First-principles data

- Al2NP (Pmma): rev-vdW-DF2 (remark: doubtful: the cells may differ in a second way, such as a distortion that only some of them made, so their differences needn't come from the stated change) volume 14.5 Å³ per atom
- ScGa₅N₆ (Pmm2): r2SCAN meta-GGA volume 11.9 Å³ per atom
- Ni₈W (I4/mmm): N12 volume 10.9 Å³ per atom
- MoZrHf₂O₈ (P-42m): LAK volume 11.1 Å³ per atom
- Mg3Al2S6 (R3): r²SCAN0 volume 22.7 Å³ per atom
- NbSc₂KO₆ (R3): MACE-MPA-0 (machine-learned potential) volume 13.3 Å³ per atom
- PdCo₂Fe₅ (R3m): EAM (force field) volume 11.9 Å³ per atom
- YMg₂AsO₆ (R3), R3 configuration, 46% heteroatomic pairs: r2SCAN meta-GGA volume 10.4 Å³ per atom
- Fe₃MnTe₄ (P-42m): r2SCAN meta-GGA volume 26.8 Å³ per atom
- Ni₄Se (P-42₁c): SevenNet-0 (machine-learned potential) volume 12.3 Å³ per atom
- wolframite-type ScTaO4 (P2/c): DFT (PBEsol) volume 11.6 Å³ per atom
- Ta₅CN₄ (R-3m), at 6 GPa: DFT (PBEsol) volume 10.4 Å³ per atom
- Rh3Ni5 (Cmmm): MACE-MPA-0 (machine-learned potential) volume 12.3 Å³ per atom
- NiCoTi₂Si₂ (R3m), under biaxial strain of +1% in the (0001) plane: PET-OMAD-S (machine-learned potential) volume 14.4 Å³ per atom
- Mn₃Nb₂Ti (P4/mmm), +1.2% strain applied along the [001] axis: PET-OMat-S (machine-learned potential) volume 14.2 Å³ per atom
- NiVAs (Pnma), +3% strain applied along the [100] axis: r2SCAN meta-GGA volume 13.0 Å³ per atom
- ordered Ta₁.₂₅Nb₀.₇₅MnIn (I4mm): vdW-DF2 volume 18.4 Å³ per atom
- Al₂Hf₂C (R-3m): DFT-LDA volume 17.1 Å³ per atom
- CoAlGe (Pnma): PET-OMat-S (machine-learned potential) volume 14.6 Å³ per atom
- In₃CuNiPdY₃ (P-6): HSE06 hybrid DFT volume 21.0 Å³ per atom
- V₂ScB₆ (P6/mmm), P6/mmm configuration, 50% heteroatomic pairs: DFT (PBEsol) volume 8.3 Å³ per atom
- Hf₇TaN₄ (P3m1): DFT (PBEsol) volume 14.9 Å³ per atom
- Au₂InSb (P2₁/m): DFT (PBEsol) volume 21.3 Å³ per atom
- aluminum diboride (P6/mmm): optB86b-vdW volume 8.6 Å³ per atom
- In₄GaAs₄Bi (R3m): r2SCAN meta-GGA volume 29.2 Å³ per atom
- Ni₂PdPt₂Fe₃ (Pmmm): EAM (force field) volume 12.3 Å³ per atom
- NiHfGe (P4/nmm): optB88-vdW volume 15.8 Å³ per atom
- AuMnAgAsTe₄ (I-4): r2SCAN meta-GGA volume 31.4 Å³ per atom
- Ca2Ta2O7 (C2/m): r2SCAN meta-GGA volume 16.2 Å³ per atom [lab value: Ca2Ta2O7 (Fd-3m): volume = 12.67 Å³/atom (diffraction)]
- Al₅NiMn₄ (P4/mmm), under biaxial strain of -1% in the (100) plane: DFT (PBEsol) volume 12.3 Å³ per atom
- zirconium tungstate (P-3m1): MACE-MPA-0+D3(BJ) (machine-learned potential) volume 17.7 Å³ per atom [lab value: ZrW2O8 (P213): volume = 17.44 Å³/atom (diffraction)]
- Ge5Se7 (C2/m), +3% uniaxial strain along [100]: SevenNet-0 (machine-learned potential) volume 26.2 Å³ per atom